| crystal | space group | system | theory | remark | result | experimental value |
|---|---|---|---|---|---|---|
| Pd1 Ta1 | P4/mmm | neutral vacant Pd site, cell size N_atoms = 32 | DFT-r2SCAN | - | average outward breathing displacement of the defect's nearest neighbours -0.027 Å; largest host-atom relaxation distance 0.042 Å | - |
| Ag9 Cu1 | C2/m | (110) facet, 11.2 Å slab | DFT-PBEsol | - | work function Φ 4.3 eV | - |
| Cu2ZnGeSTe3 | Cm | Hg substituting for Zn, 1 in 4 | r2SCAN+D3(BJ)-ATM | - | DOS within ~0.4 eV of E_F 0.114 states/eV per atom | - |
| Ni1 Pd2 V4 | Cmmm | - | HISS+SOC | - | cell volume per atom 13 Å^3/atom | - |
| B-Ta2O5 | C2/c | (001) surface, 8.0 Å film | DFT-HSE06 | - | computed lowest direct band-gap energy E_dir 4.423 eV | bulk Ta2O5 (Amm2): band gap 4.0 eV (powder, diffuse reflectance) |
| In1 Sn5 Y8 | I-4 | neutral vacant Y site (site 2 of 2), 28-atom supercell, referenced to the pure elements | DFT-r2SCAN | - | formation enthalpy 3.0 eV | - |
| Si1 Ta1 | Pnma | - | DFT-HSE06 | - | computed E_g 0.0 eV | - |
| Ba1 P2 Pd2 Sr1 | P-3m1 | substitutional S on the P site, site fraction 1/8 | DFT-PBEsol | doubtful | DOS within ~0.4 eV of E_F 0.523 states/eV per atom | - |
| HfZrAsP | R3m | (11-20) surface, 3.7 Å film | DFT (LDA) | - | work function Φ 4.4 eV | - |
| AlB2-type MnB2 | P6/mmm | Pd substituting for Mn, 1 in 8 | DFT-HSE06 | not the ground state; doubtful: it includes the strain energy of another functional's geometry | substitutional energy 1.0 eV | - |
| Bi1 O2 Tb2 | I4/mmm | (101) facet, 3.7 Å slab | DFT-r2SCAN | - | γ_surf 0.8 J/m^2 | - |
| Al1 Ru1 Zr1 | Cmcm | neutral Ru antisite on the Al site, 36-atom supercell, referenced to the pure elements | r2SCAN+D3(BJ)-ATM | - | formation enthalpy 1.8 eV | - |
| Te2 V3 | Fmmm | - | PBEsol+DMFT | - | largest screened d-shell local moment in the paramagnetic phase 0.226 μB; maximum equal-time d-shell moment 1.939 μB; quasiparticle mass enhancement factor m*/m_b 1.305 | - |
| In3 Pd2 Sr2 | C2/m | substitutional Cd on the In site (4-fold site), site fraction 1/12 | DFT-r2SCAN | - | substitutional energy 0.4 eV | - |
| post-perovskite NaNiF3 | - | - | DFT-HSE06 | not the ground state | computed largest energy gap near the Fermi level 6.071 eV; computed energy gap between occupied and unoccupied states 6.071 eV; largest atomic spin magnetic moment 1.787 μB | NaNiF3 (perovskite, Pnma): ordered moment 2.2 μB (for Ni, neutron diffraction) |
| Au1 Ta5 | Cmmm | (100) facet, 6.9 Å slab | HISS | - | DOS within ~0.2 eV of E_F 0.665 states/eV per atom | - |
| Br2 Cl4 Cs2 Mo1 | I4/mmm | - | DFT-HSE06 | doubtful | computed largest energy gap near the Fermi level 1.405 eV | - |
| Se5 Sr4 Y1 | I4/m | neutral vacant Sr site, cell size N_atoms = 30 | DFT-PBEsol | - | DOS within ~0.4 eV of E_F 0.168 states/eV per atom | - |
| Al1 In2 Te4 | I-42m | (101) facet, 17.0 Å slab | DFT-PBEsol | - | DOS within ~0.2 eV of E_F 0.324 states/eV per atom | - |
| F6 Li1 Rb1 Rh1 | P312 | (11-20) facet, 10.5 Å slab | HLE16 | - | largest atomic spin magnetic moment 0.728 μB | - |
| Ge1 Rh1 Sc1 | Pnma | - | DFT-HSE06 | - | computed E_g 0.0 eV | - |
| Zn2Ta3NbN8 | R-3m | - | DFT-PBEsol | - | cell volume per atom 12 Å^3/atom | - |
| Ba1 Mg3 | P63/mmc | (0001) facet, 5.4 Å slab | DFT-PBEsol | - | ⟨d_NN⟩ 3.209 Å; slab thickness d between the centres of the outermost atoms 3.255 Å; minimum distance between any two atoms 3.110 Å | - |
| Cu3 Ge2 La1 | P63/mmc | substitutional Si on the Ge site, site fraction 1/12 | DFT-r2SCAN | - | DOS within ~0.4 eV of E_F 0.382 states/eV per atom | - |